DFT results

Task: estimate the r²SCAN+rVV10 result for Cs₂CdSnO₄ [#82].
Answer: B0 49 GPa

Task: estimate the r²SCAN result for Ba3GaO [Pm-3m].
Answer: B0 36 GPa

Task: estimate the r²SCAN result for Ag₂CdSiO₄ [#7].
Answer: B0 84 GPa

Task: estimate the r²SCAN result for honeycomb layered Na₃BiNi₂O₆.
Answer: B0 112 GPa

In experiments on Cr3C2 (Pnma), the bulk modulus is 319 GPa (polycrystal, ultrasonic interferometry).
Task: estimate the r²SCAN result for trichromium dicarbide (Cr₃C₂) [#63].
Answer: B0 237 GPa

Q: What does r²SCAN+rVV10 give for Cs₂CaF₄ [#139]?
A: The B0 is 42 GPa.

Q: What does r²SCAN+rVV10 give for Ba₂YAg₅S₆ [#12]?
A: The B0 is 62 GPa.

Q: What does r²SCAN give for MgPd₂In₃ [#63]?
A: The B0 is 72 GPa.

Q: What does r²SCAN give for YRh₃ [#194]?
A: The B0 is 181 GPa.

Q: What does r²SCAN give for KSbO3-type Bi₃Ir₃O₁₁?
A: The B0 is 153 GPa.

Task: estimate the r²SCAN result for Sc₆Al₂O [#164].
Answer: B0 82 GPa

Q: What does r²SCAN give for Y3Au4Al7 [Immm]?
A: The B0 is 102 GPa.

Task: estimate the r²SCAN+rVV10 result for YSc2Sb [Cmcm].
Answer: B0 71 GPa

Q: What does r²SCAN give for rhodium monogermanide (RhGe) [#62]?
A: The B0 is 169 GPa.

Task: estimate the r²SCAN+rVV10 result for CaCrTeO₆ [#163].
Answer: B0 118 GPa

Experimentally, YCrO3 (Pnma) has a bulk modulus of 208.4 GPa.
Q: What does r²SCAN give for perovskite yttrium orthochromite?
A: The B0 is 208 GPa.

Q: What does r²SCAN+rVV10 give for IrNb₉Se₂₀ [#2]?
A: The B0 is 42 GPa.

Task: estimate the r²SCAN result for BaGaAlO4 [C2].
Answer: B0 78 GPa

Q: What does GGA-PBEsol give for TiMn₂B₄ [#71]?
A: The B0 is 266 GPa.

Q: What does r²SCAN give for Hf₂Ni [#12]?
A: The B0 is 130 GPa.

Q: What does r²SCAN give for AgZn₂AlTe₄ [#121]?
A: The B0 is 49 GPa.

Q: What does r²SCAN+U give for Y₇Cu₁₆FeO₃₂ [#5]?
A: The B0 is 168 GPa.

Task: estimate the r²SCAN+rVV10 result for Cd₂GeSe₄ [#82].
Answer: B0 38 GPa

Task: estimate the r²SCAN+U result for tetragonal La₂CoO₄ [#139].
Answer: B0 153 GPa